Computed values

| crystal | symmetry | system | functional | remark | result | experiment |
|---|---|---|---|---|---|---|
| rubidium sodium hydride RbNa2H3 | Immm, #71 | - | rSCAN | - | computed band gap 3.48 eV | - |
| Co4Nb2Ta2Si3Ge | I-42m, #121 | - | WC | doubtful: it includes the strain energy of another functional's geometry | energy of mixing from TaNbCo2Si2 and TaNbCo2Ge2 in the P-4m2 structure -0.943 meV/atom | - |
| MoRh5 intermetallic | P-62m, #189 | - | PET-OMAD-S (machine-learned potential) | - | bulk modulus 300 GPa | - |
| tin(IV) sulfide | R-3m, #166 | -0.8% equibiaxial strain in (0001) | HSE06+D3(BJ) | without LO-TO splitting | highest zone-center phonon frequency 383 cm-1 | unstrained SnS2 (P-3m1): highest zone-centre phonon = 339 cm⁻¹ (single crystal, room-temperature far-infrared reflectivity) |
| Ga2Cu2Se3S | C2, #5 | - | HSE06 hybrid DFT | - | lattice constant a 12.26 Å; lattice constant b 5.590 Å; lattice constant c 5.566 Å; density 5.215 g/cm³; mean distance to the nearest neighbour 2.351 Å; β of the conventional cell 116.6 ° | - |
| AlScPAs | P3m1, #156 | - | M06-2X | - | computed smallest direct gap 4.566 eV | - |
| Mg4Zn3In intermetallic | P4/mmm, #123 | - | r2SCAN meta-GGA | - | density of states within about 0.2 eV of the Fermi level 0.309 states/eV per atom | - |
| cadmium(II) telluride | - | +1.6% strain along [110], no Poisson relaxation | HSE06 hybrid DFT | - | computed smallest direct gap 1.417 eV; energy relative to the unstrained cell 1.747 meV/atom; uniaxial stress, positive in tension 0.981 GPa | unstrained CdTe (sphalerite, F-43m): band gap = 1.5 eV (at Γ) |